Simulation summary

InTlCl6 (R-3) was studied in r²SCAN+rVV10, where its computed band gap Eg equals 1.73 eV.

HfMnIrSn (F-43m) was studied in HSE06 hybrid DFT, where its computed band gap Eg equals 1.29 eV.

Within HSE06 hybrid DFT, geikielite (magnesium titanium trioxide) (R-3) (uniaxial [0001] strain of -4.5%) is found to have a computed band gap Eg of 5.21 eV. Experimentally, unstrained MgTiO3 (R-3) has a band gap of 3.7 eV (298 K).

AcLaTl2Te3Se (P1) was studied in B3LYP, where its computed band gap Eg equals 2.38 eV.

Within DD-r²SCANH, C4Cl3CoO4Ge (R3) is found to have a computed band gap Eg of 6.70 eV.

pentaniobium trisilicide (I4/mcm) (at 4 gigapascals) was studied in r2SCAN meta-GGA, where its computed band gap Eg equals 0.00 eV. As measured, Nb5Si3 (I4/mcm) at ambient pressure has a band gap of 0 eV (metallic, no gap).

Within DD-r²SCANH, C3F6 (P-1) is found to have a computed band gap Eg of 10.03 eV.

Within HSE06+D3(BJ), WMo2TiSe8 (P3m1) (+1.2% uniaxial strain along [11-20]) is found to have a computed band gap Eg of 0.00 eV.

Within HSE03, Au4In3Sn3Sb2 (R3m) is found to have a computed band gap Eg of 0.00 eV.

Within HSE06 hybrid DFT, SnZn4Se2Te3 (R3m) is found to have a computed band gap Eg of 0.00 eV.

USbS (P4/nmm) was studied in DFT-LDA, where its computed band gap Eg equals 0.00 eV.

Within evGW0@PBEsol, YSeH (P-6m2) is found to have a computed band gap Eg of 2.62 eV.

Within DD-r²SCANH, C5H8Cl8V2O5 (P21/c) is found to have a computed band gap Eg of 2.97 eV.

ZrHfSe2Te2 (P2/m) (uniaxial strain ∥ [100]: +3%, transverse dimensions constant) was studied in HISS, where its computed band gap Eg equals 0.23 eV.

Within HSEsol, C7H8N4Te (P21) is found to have a computed band gap Eg of 2.40 eV.

Within HSE06 hybrid DFT, SrMg4O5 (C2/m) (+1.5% (001) biaxial strain) is found to have a computed band gap Eg of 5.00 eV.

Within HSE06 hybrid DFT, CdSnSSe (Pmm2) (at 4 gigapascals) is found to have a computed band gap Eg of 0.00 eV.

ilmenite-type zinc metasilicate (R-3) (+2% (10-10) biaxial strain) was studied in HSE06 hybrid DFT, where its computed band gap Eg equals 5.47 eV.

Within HSE06 hybrid DFT, AuNCO (Cmcm) is found to have a computed band gap Eg of 1.90 eV.

Within r2SCAN meta-GGA, Fe6GaGe (P-6m2) (-2% (0001) biaxial strain) is found to have a computed band gap Eg of 0.00 eV.

Within BLYP, LaAg5Te4 (C2/m) is found to have a computed band gap Eg of 0.00 eV.

Within N12, Hf2VIn (P4/mmm) is found to have a computed band gap Eg of 0.00 eV.

alpha-YPS (uniaxial [001] strain of +1%) was studied in HSE06 hybrid DFT, where its computed band gap Eg equals 6.55 eV.

Sc2IrCoGa4 (Amm2) was studied in WC, where its computed band gap Eg equals 0.00 eV.

Within HSE06 hybrid DFT, Pb4ZnS5 (R-3m) (at the lattice parameters of Pb4CdS5) is found to have a computed band gap Eg of 0.87 eV.

Within PBE0, NaGaCl3Br (Cm) (uniaxial [010] strain of -1.2%) is found to have a computed band gap Eg of 6.08 eV.

Au2AgCu2Zn2 (C2/m) was studied in HSE06 hybrid DFT, where its computed band gap Eg equals 0.00 eV.

BiCrF6 (R-3) was studied in DFT (PBEsol), where its computed band gap Eg equals 1.67 eV.

Ge3Sn2Se2Te3 (C2/m) was studied in HISS, where its computed band gap Eg equals 0.21 eV.

Pt2In (I4/mmm) (at 15 gigapascals) was studied in r2SCAN meta-GGA, where its computed band gap Eg equals 0.00 eV.

Within HSE06 hybrid DFT, scheelite scandium orthovanadate (uniaxial [110] strain of -1.6%) is found to have a computed band gap Eg of 3.95 eV. Measurements on unstrained ScVO4 (I41/amd) find an optical gap of 3.49 eV (77 K, lowest band of the luminescence excitation spectrum).

CuNb13O33 (C2/m) was studied in HSE06 hybrid DFT, where its computed band gap Eg equals 2.08 eV.